DFT results

PET-MAD-S 1.6 (machine-learned potential) predicts that Mg2Cd2SeTe3 (space group Amm2) has a volume per atom of 33 A^3/atom.
GFN1-xTB (tight binding) predicts that GaAl4P5 (space group R3m) (under biaxial strain of +2% in the (0001) plane) has a volume per atom of 22 A^3/atom.
PBEsol predicts that MnAl2Te4 (space group Fmm2) (under biaxial strain of -2.4% in the (001) plane) has a volume per atom of 29 A^3/atom.
r2SCAN gives MgHgZn2S4 (space group P3m1) (P3m1 ordered phase, 20% dissimilar pairs) a volume per atom of 22 A^3/atom.
PBE gives HfWO5 (space group Pc) a volume per atom of 14 A^3/atom.
PET-MAD-S 1.6+D3(BJ) (machine-learned potential) gives HfPtS4 (space group C2/m) a volume per atom of 21 A^3/atom.
PBEsol predicts that TaNb7N8 (space group Fmm2) has a volume per atom of 11 A^3/atom.
PET-MAD-S 1.6 (machine-learned potential) gives TaNb6C7 (space group R-3m) (+2% [11-20] uniaxial strain) a volume per atom of 11 A^3/atom.
SCAN gives Ta4VN5 (space group P-6m2) (under biaxial strain of -1.6% in the (0001) plane) a volume per atom of 10 A^3/atom.
PET-OMat-S (machine-learned potential) gives InGaAl2Sb4 (space group P1) (P1 order with 58% unlike pairs) a volume per atom of 32 A^3/atom.
PBEsol predicts that TaNbRu5Pt (space group Pmm2) (under biaxial strain of -1% in the (001) plane) has a volume per atom of 14 A^3/atom.
In experiments on SrSnO3 (Pnma), the volume is 13.13 Å³/atom (diffraction). PBEsol predicts that cubic strontium stannate (space group Pm-3m) (remark: doubtful) has a volume per atom of 13 A^3/atom.